We ran vdW-DF3-opt1 on Ti4CN3 (Cmmm) and found that its density of states within about 0.2 eV of the Fermi level is 0.370 states/eV per atom. We ran PBEsol on rhombohedral Hg3 Se4 Sn2 Te1 (R3m, rhombohedral) and found that its formation energy is -0.2 eV/atom. We ran HSE12s on tetragonal C2 Eu1 (I4/mmm, tetragonal) and found that its volume is 19 Å³/atom. In experiments on C2 Eu1 (C2/c), the volume is 18.70 Å³/atom (298 K, diffraction). When rhombohedral ordered GeS0.5Te0.5 (R-3m, rhombohedral) is calculated with PBEsol (remark: without LO-TO splitting), the highest zone-center phonon frequency is 234 cm-1. We ran PBEsol on LiAgCu (P3m1) (on the lattice of PdAgCu) and found that its resistivity from phonons at 300 K (in the basal plane) is 5.370 μΩ cm, its resistivity from phonons at 300 K (along c) is 14.10 μΩ cm, its electron-phonon coupling constant λ is 0.337 and its electrons' mean free path at 300 K is 13.53 nm. When triclinic ordered Mg0.75Zn0.25GeAs2 (P1, triclinic) is calculated with r2SCAN, the volume is 24 Å³/atom. When tetragonal Ag2 Ga1 Se4 Y1 (I-4, tetragonal) is calculated with PBEsol (remark: without LO-TO splitting), the highest zone-center phonon frequency is 235 cm-1. We ran PBEsol on trigonal Mg2 Pb1 S3 (P-3m1, trigonal) and found that its mean electron effective mass is 0.37 m_e. When 4Hb-TaS2 (P63/mmc) (-1.5% biaxial strain in the (11-20) plane) is calculated with r2SCAN+D3(BJ) (remark: without LO-TO splitting), the highest zone-center phonon frequency is 404 cm-1. Measurements on unstrained TaS2 (2H, P63/mmc) find a highest zone-centre phonon of 400 cm⁻¹ (Raman spectroscopy). When AgHg2GaS4 (I-42m) (+2% biaxial strain in the (001) plane) is calculated with r2SCAN, the energy relative to the unstrained cell is 2.736 meV/atom and the mean in-plane stress, positive in tension is 0.917 GPa. When cubic In4 Ir1 Rh3 (Im-3m, cubic) is calculated with RPA@r2SCAN, the formation energy is -0.4 eV/atom. We ran PBEsol on rhombohedral Ba1 Ga1 Ir1 Sr1 (R3m, rhombohedral) and found that its bulk modulus is 24 GPa.